Calculated properties

Compound & Symmetry & Case & expt. & Theory & Remark & Calculated band gap [eV] \\
\hline
RaAg2SnTe4 & Ama2 & - & - & HSE06 & - & 1.43 \\
BaCoO2 & C2/c & - & - & r2SCAN & - & 0.39 \\
CoGe2Y & Cmcm & - & - & r2SCAN & - & 0.00 \\
La2MgSn2 & P4/mbm & - & - & PBE & - & 0.00 \\
BCoFO2 & C2 & - & - & r²SCAN+rVV10 & - & 2.06 \\
Cl6FrTa & F-43m & - & - & HSEsol & - & 4.10 \\
I6PtRa & R-3 & - & - & HSE06 & - & 1.66 \\
AlGd6Ir2 & Immm & - & - & r2SCAN & - & 0.00 \\
Na2PtI6 & P-31m & - & - & HSE06 & - & 1.46 \\
BaSeF & P21/c & - & - & HSE06 & - & 2.21 \\
AlF7Pb & Cmme & - & - & r²SCAN+rVV10 & - & 2.65 \\
Li3YCrN3 & R-3 & - & - & r2SCAN & - & 1.02 \\
Zn3VSiN5 & P1 & - & - & HSE06 & - & 2.79 \\
Tl2MoSiF6 & Fm-3m & - & - & HSE06 & - & 0.54 \\
N2SnSr & Pbca & - & - & r2SCAN & - & 1.67 \\
CsCoCl4 & P21/c & - & - & r²SCAN+U+rVV10 & - & 0.49 \\
AsP3Sn2Zn2 & R3m & - & - & HSE06 & - & 0.46 \\
S4SiSr2 & P21/m & - & band gap 4.35 eV (monoclinic P21/m, powder, diffuse reflectance) & r²SCANh & - & 4.02 \\
CaCs2F6Yb & Fm-3m & - & - & PBE & - & 0.00 \\
rubidium cyanate & Cm & - & - & DD-r²SCANH with spin-orbit coupling & - & 8.43 \\
Ba2FInO3 & P4/nmm & - & band gap 4.28 eV (powder, diffuse reflectance) & HSE06 & - & 3.63 \\
PdB2S4 & C2/m & - & - & HSE06 & - & 2.13 \\
Cs2ZnGeO4 & Pc & no spin & - & r²SCAN+U & - & 3.78 \\
CuI6Nb & P-1 & - & - & HSE06 & - & 0.72 \\
Al3Ga2Li5O10 & R3m & - & - & HSE06 & - & 6.29 \\
Al2PdPt3Sc2 & Pn-3m & - & - & PBE & - & 0.00 \\
Au2Ho3Mg3Rh & P-62m & - & - & PBE & 4f levels left out & 0.00 \\
GaSc & Pm-3m & - & - & r2SCAN & - & 0.00 \\
BiSbSe2Te & R3m & - & BiSbSe2Te (alloy, R-3m): band gap 0.26 eV (5 K, onset of infrared transmittance) & HSE06 & - & 0.77 \\
FH2Lu3Te3 & P-62m & - & - & DD-r²SCANH with spin-orbit coupling & - & 2.17 \\
KNaBi2Ti4O12 & Amm2 & - & - & r2SCAN & - & 2.92 \\
AgCaF4 & I4/mcm & - & - & HSE06 & - & 3.20 \\